When LiBO2 (P21/c) is measured, the optical gap is 7.56 eV (vacuum-UV transmission cutoff).
Task: estimate the r2SCAN result for lithium metaborate (#57).
Answer: calculated band gap E_g 6.66 eV

Measurements on SiC (P63mc) find a band gap of 3.2 eV (2H).
Q: What does HSE06 give for 2H-silicon carbide?
A: The calculated band gap E_g is 3.16 eV.

Q: What does r²SCAN+rVV10 give for PbSn2GeTe4 (Pm)?
A: The mass per unit volume is 6.74 g/cm^3, the decomposition energy ΔE_d (compound minus competing phases) is 45 meV/atom and the crystal binding energy relative to isolated atoms is 3.25 eV/atom.

Task: estimate the r2SCAN result for Nd₁₄Cu₂P₆S₇ (#194).
Answer: V/N 24.3 Å3/atom

Q: What does r2SCAN give for Rb₂CdZn₂GeTe₆ (#19)?
A: The shear modulus of elasticity is 12 GPa and the tensile modulus is 32 GPa.

Q: What does r²SCAN+rVV10 give for nitrogen trifluoride (#198)?
A: The E_f is -0.56 eV/atom.

Q: What does PBEsol give for a (221)-oriented Mg₃Ag surface (#221)?
A: The surface formation energy is 0.79 J/m².

Task: estimate the r²SCAN+rVV10 result for Mg₃H₄O (#63).
Answer: shear modulus of elasticity 34 GPa and tensile modulus 86 GPa

Q: What does r2SCAN give for TiWNi₆ (#187)?
A: The magnetization M is 0.00 μB per atom.

Task: estimate the Boltzmann equation in the hybrid HSE06 result for Co₃ScO₆ (#12) (temperature: 300).
Answer: orientationally averaged κ_ph at T = 300 K from the BTE with HSE06 force constants 31.84 W m-1 K-1, smallest eigenvalue of the HSE06 κ_l tensor at 300 K 16.5 W m-1 K-1, κ_L,max/κ_L,min (HSE06, 300 K) 2.6, mean phonon Γ/ω (HSE06, 300 K) 0.6 % and coherence fraction κ_C/κ_L at 300 K (HSE06, BTE) 0.83 %

Q: What does r²SCAN+DMFT at 600 K with a fixed double counting, paramagnetic, with an assumed rate for phonons give for CoPd2Cu (P-6m2) (double counting: fixed, bands: r2scan, kelvin: 600)?
A: The ρ_DMFT(600 K) is 70 uOhm cm and the thermopower at 600 K from DMFT is -24 μV K⁻¹.

Task: estimate the r2SCAN result for SrZr(BO₃)₂ (#148).
Answer: bulk modulus K 110 GPa

As measured, Al2S3 (P61) has a formation enthalpy of -172.9 kcal/mol, or -1.5 eV/atom (298 K, combustion microbomb calorimetry).
Task: estimate the r2SCAN result for α-aluminum sulfide (#169).
Answer: E_f -1.24 eV/atom

Task: estimate the PBEsol result for Tb2GeSiH2 (Amm2).
Answer: E_f -0.81 eV/atom

Q: What does r²SCAN+U give for a (121)-oriented NiMnO₃ surface (#62) (remark: perhaps lowered by a distortion)?
A: The surface formation energy is 1.27 J/m².

Task: estimate the r²SCAN+U result for Na₂PbNiO₄ (#57).
Answer: E_f -1.45 eV/atom